First-principles data

Q: What does PBEsol give for Zn4HgMg3Se8 (space group P3m1, trigonal)?
A: The directional harmonic mean hole mass ⟨1/mh*⟩⁻¹ is 0.305 mₑ, the Hill shear modulus is 18.91 GPa, the Hill Young's modulus EH is 50.89 GPa, the elastic modulus C11 is 81.02 GPa and the elastic modulus C12 is 43.47 GPa.

Q: What does r²SCAN give for Al2In2PAs3 (space group R3m, rhombohedral) (remark: without LO-TO splitting)?
A: The top zone-centre optical mode is 373 cm-1.

Q: What does PBEsol give for Zn3CdSe3Te (space group Cm, monoclinic) (uniaxially strained by -3% along [001])?
A: The atomic volume is 24.8 Å^3/atom.

Task: estimate the WC result for B20 RuGe (uniaxially strained by -0.5% along [110]) (remark: doubtful: the gap is so narrow that the bands may be crossed or inverted).
Answer: calculated lowest direct bandgap 0.231 eV
Measurements on unstrained RuGe (B20 cubic, P213) find a band gap of 0.15 eV (ceramic, electrical resistivity).

Task: estimate the PBEsol result for Al4AsSb3 (space group I-42m, tetragonal) (remark: doubtful).
Answer: static dielectric constant ε0 13.1

Q: What does HSE06 give for In2Rb2As2O (space group C2/m, monoclinic)?
A: The ΔHf is -0.81 eV/atom.

Task: estimate the r²SCAN result for KNbO3 (space group Amm2) (-1.2% biaxial strain in the (001) plane).
Answer: longest K bond length in the first coordination shell 3.044 Å and lattice strain perpendicular to the (001) planes 0.843 %

Task: estimate the PBEsol result for LuRb2SbTe4 (space group P2/m, monoclinic).
Answer: Debye temperature from elastic wave velocities 175.0 K

Task: estimate the r²SCAN result for AlInSc2N4 (space group Pm, monoclinic) (uniaxially strained by -1% along [010]).
Answer: strain energy 0.679 meV per atom and axial stress under uniaxial loading (tensile positive) -1.645 GPa

Q: What does PET-OMat-S (machine-learned potential) give for GaHg2CuTe2SeS (space group P1, triclinic)?
A: The bulk modulus K is 45 GPa.

Task: estimate the r²SCAN result for ScAgGeO4 (space group I-4, tetragonal) (at the lattice parameters of AgAlGeO4) (remark: without LO-TO splitting).
Answer: top zone-centre optical mode 843 cm-1

Q: What does SevenNet-l3i5 (machine-learned potential) give for AlB3Sb3As (space group Pm, monoclinic)?
A: The frequency of the lowest Γ-point optical mode (negative values denote imaginary frequencies) is 64.33 cm-1.

Task: estimate the vdW-DF-C09 result for BiCsS2 (space group R-3m, rhombohedral).
Answer: directional harmonic mean hole mass ⟨1/mh*⟩⁻¹ 0.693 mₑ

Task: estimate the r²SCAN result for PdPtHf2 (space group P4/mmm, tetragonal).
Answer: product of resistivity and electron mean free path in the ab plane 7.640 10⁻¹⁶ Ω m² and ρλ along the c-axis 7.281 10⁻¹⁶ Ω m²

Q: What does r²SCAN give for ScInGa2N4 (space group R-3m)?
A: The calculated lowest direct bandgap is 2.294 eV.

Task: estimate the LDA result for IrAgTl2Cl6 (space group P-3m1, trigonal).
Answer: directional harmonic mean hole mass ⟨1/mh*⟩⁻¹ 2.132 mₑ

Task: estimate the r²SCAN result for Al5ScN6 (space group P3m1, trigonal) (remark: without LO-TO splitting).
Answer: top zone-centre optical mode 861 cm-1

Task: estimate the PET-MAD-S 1.6 (machine-learned potential) result for LaTlF4 (space group P4/mmm, tetragonal).
Answer: atomic volume 18.3 Å^3/atom

Task: estimate the PBEsol result for monoclinic AgCNS.
Answer: minimum first-shell distance around Ag 2.102 Å and longest Ag bond length in the first coordination shell 2.102 Å

Q: What does PET-OMAD-S (machine-learned potential) give for zinc-blende ZnTe (+1.5% (111) biaxial strain)?
A: The atomic volume is 28.6 Å^3/atom.
When unstrained ZnTe (F-43m) is measured, the volume is 28.22 Å³/atom (diffraction).

Task: estimate the PET-OMat-S (machine-learned potential) result for Ga4Ni3CoGe4 (space group I-42m, tetragonal).
Answer: bulk modulus K 106 GPa

Task: estimate the r²SCAN result for Hg2LiBSe4 (space group I-4, tetragonal) (-3% (001) biaxial strain).
Answer: strain energy 9.558 meV per atom and half-trace of the in-plane stress tensor (compression negative) -2.310 GPa

Task: estimate the LDA result for GaLuCsF7 (space group Amm2, orthorhombic) (remark: doubtful: it includes the strain energy of another functional's geometry).
Answer: ΔHf -3.40 eV/atom

Q: What does MACE-MPA-0 (machine-learned potential) give for ZnAg2GeTe4 (space group I-4, tetragonal) (sheared by +1.2% between the [100] and [001] axes) (remark: without LO-TO splitting)?
A: The top zone-centre optical mode is 183 cm-1.

Task: estimate the r²SCAN result for B3 magnesium sulphide.
Answer: Hill shear modulus 21.55 GPa, Hill Young's modulus EH 57.84 GPa, elastic modulus C11 76.53 GPa, elastic modulus C12 53.34 GPa and elastic modulus C44 32.59 GPa

Q: What does WC give for Mg6AuAg (space group I4/mmm)?
A: The DOS near EF (about ±0.2 eV) is 0.321 states/eV per atom.

Task: estimate the PBEsol result for LaSb2B2N (space group I4/mmm).
Answer: ρλ along the c-axis 47.92 10⁻¹⁶ Ω m²

Q: What does LDA give for Al3Rh (space group Pm-3n, cubic) (remark: doubtful: it includes the strain energy of another functional's geometry)?
A: The ΔE relative to P63/mmc is 47.92 meV per atom.

Task: estimate the BLYP result for NiAuCo (space group I4mm, tetragonal).
Answer: atomic volume 14.3 Å^3/atom

Task: estimate the r²SCAN result for alpha-cristobalite-like carbon dioxide.
Answer: atomic volume 7.5 Å^3/atom
Experimentally, CO2 (Pa-3) has a volume of 14.82 Å³/atom (150 K, diffraction).

Q: What does MACE-MPA-0 (machine-learned potential) give for Pd3Se2 (space group R32, rhombohedral)?
A: The atomic volume is 19.4 Å^3/atom.

Task: estimate the HSE06 result for Pb5Ge2S5Se2 (space group R3m, rhombohedral).
Answer: ΔHf -0.44 eV/atom